Computed values

1. hexagonal ordered PdRuGe0.5Si0.5 in P-6m2: GGA-PBE (remark: doubtful: it includes the strain energy of another functional's geometry) enthalpy of formation -0.11 eV atom⁻¹
2. B2 FeRh in Pm-3m: SevenNet-0 (machine-learned potential) enthalpy of formation -0.11 eV atom⁻¹
3. monoclinic CMo2NTi2 in Pm: GGA-PBE enthalpy of formation -0.73 eV atom⁻¹
4. orthorhombic GaSb (gallium antimonide) in Immm: PET-OMat-S (machine-learned potential) enthalpy of formation 0.05 eV atom⁻¹ [experimental value: GaSb (F-43m): formation enthalpy = -41.9 kJ/mol]
5. tetragonal F6MnPb in P4/mmm: GGA-PBE (remark: doubtful: it includes the strain energy of another functional's geometry) enthalpy of formation -2.14 eV atom⁻¹
6. rhombohedral AlAs3In6P4 in R3m: GGA-PBEsol enthalpy of formation -0.23 eV atom⁻¹
7. tetragonal O6Pb2SnZr in I4/m: GGA-PBE enthalpy of formation -1.94 eV atom⁻¹
8. monoclinic Cr2F7Na in C2/c: PBE+U enthalpy of formation -3.06 eV atom⁻¹
9. tetragonal As2CaFeMn in I-4m2: PET-OMat-S (machine-learned potential) enthalpy of formation -0.52 eV atom⁻¹
10. tetragonal Cd2CuO4Sn in P4mm: MACE-MPA-0 (machine-learned potential) (remark: doubtful: it relaxed to a cell whose proportions differ from the given one's by over 8%) enthalpy of formation -0.96 eV atom⁻¹
11. PtNiCu2 in Pmm2: MACE-MPA-0 (machine-learned potential) enthalpy of formation -0.06 eV atom⁻¹
12. tetragonal ordered Sn0.25Si0.75O2 in P-4m2: GGA-PBEsol enthalpy of formation -2.40 eV atom⁻¹
13. rhombohedral ordered In1.5Ga0.5Se3 in R3: vdW-DF-cx enthalpy of formation -0.50 eV atom⁻¹
14. IrCo3Si4 in R3: RPBE (remark: doubtful: it includes the strain energy of another functional's geometry) enthalpy of formation -0.50 eV atom⁻¹
15. 2H-tantalum diselenide in P63/mmc: r2SCAN+rVV10 (remark: doubtful: it includes the strain energy of another functional's geometry) enthalpy of formation -0.92 eV atom⁻¹
16. orthorhombic Pt2Rh in Immm: PET-OMat-S (machine-learned potential) enthalpy of formation -0.02 eV atom⁻¹
17. KScHf2O6 in Amm2: LDA (remark: doubtful: it includes the strain energy of another functional's geometry) enthalpy of formation -3.47 eV atom⁻¹
18. HfSiC2 in P3m1: PET-OMat-S (machine-learned potential) enthalpy of formation 0.31 eV atom⁻¹
19. rhombohedral Hg4SeSnTe4 in R3m: LDA enthalpy of formation -0.15 eV atom⁻¹
20. InAu2N in P4/mmm: GGA-PBEsol enthalpy of formation 0.73 eV atom⁻¹
21. alpha-quartz silica in P3221: r²SCAN (remark: doubtful: it includes the strain energy of another functional's geometry) enthalpy of formation -3.06 eV atom⁻¹ [experimental value: formation enthalpy = -910.6 kJ/mol, or -3.1461 eV/atom (low-quartz, 298 K)]
22. rhombohedral LiBiO3 (lithium bismuthate) in R3c: GGA-PBE enthalpy of formation -1.21 eV atom⁻¹
23. rhombohedral CSiTa2 in R-3m: GGA-PBEsol (remark: doubtful: it includes the strain energy of another functional's geometry) enthalpy of formation -0.43 eV atom⁻¹
24. tetragonal Pb3STe2 in I4/mmm: GGA-PBEsol enthalpy of formation -0.38 eV atom⁻¹